CaPdAuGa2 (space group P4/nmm), (100) surface, 8.4 Å film by HISS => WF 3.88 eV
RhRu2Ta (space group P4/mmm, no. 123) by hybrid DFT (HSE06) => near-Fermi-level density of states (DOS, window half-width ≈ 0.4 eV) 0.745 states/eV per atom
SnSrO3 (space group Imma, no. 74) by hybrid DFT (HSE06) => computed largest gap near EF 3.529 eV, computed energy of the lowest unoccupied state relative to the highest occupied state 3.529 eV [experiment: SnSrO3 (Pnma): band gap = 4.1 eV]
Ag3TeSe4 (space group Pmn21, no. 31) by MACE-MPA-0 (machine-learned potential) => frequency of the lowest Γ-point optical mode (negative values denote imaginary frequencies) 24.53 cm^-1
Ba4Zn2PNAs2 (space group Pm) by MS-PBEl => computed band gap Eg 0.73 eV
NbCl2BrI (space group Immm), neutral I vacancy, 30-atom cell by BEEF-vdW => total spin moment ms of the cell 0.999 μB, largest on-site spin moment 0.179 μB
Ba2ZrGeO6 (space group Fm-3m), neutral Cu interstitial, 40-atom cell, from the pure elements by DFT (r2SCAN) => defect formation enthalpy ΔHf 7.14 eV
Al3Ga2In3N8 (space group Cmm2, no. 35), neutral interstitial hydrogen, pure-element reservoirs, 32-atom supercell by MACE-MPA-0 (machine-learned potential) => defect formation enthalpy ΔHf 0.73 eV
NiBa3O4 (space group R-3c, no. 167), substitutional selenium on the oxygen site (next to 6 Ba), 1 of 16 replaced by DFT (PBEsol) => computed energy of the lowest unoccupied state relative to the highest occupied state 0.495 eV
SnIn2AgAu2 (space group P-4m2, no. 115), substitutional palladium on the tin site, 1 of 4 replaced by DFT (r2SCAN) => near-Fermi-level density of states (DOS, window half-width ≈ 0.4 eV) 0.360 states/eV per atom
InScF4 (space group P-1, no. 2), substitutional titanium on the scandium site, 1 of 6 replaced by hybrid DFT (HSE06) => length of lattice vector a 5.309 Å, unit-cell parameter b 5.807 Å, length of lattice vector c 7.326 Å, average nearest-neighbor distance at the 6-coordinate dopant site 1.987 Å, relative variation of the volume per atom -0.845 %
NbMo (space group Fd-3m) by DFT (PBEsol) => C44 66.84 GPa, isotropic Poisson ratio (VRH) 0.334, longitudinal sound velocity vl (polycrystalline) 6.026 km/s, aggregate shear-wave velocity VS 3.011 km/s, Debye characteristic temperature from elastic data 397.0 K [experiment: Nb0.5Mo0.5 (alloy, bcc, Im-3m): Debye temperature = 380 K (calorimetric)]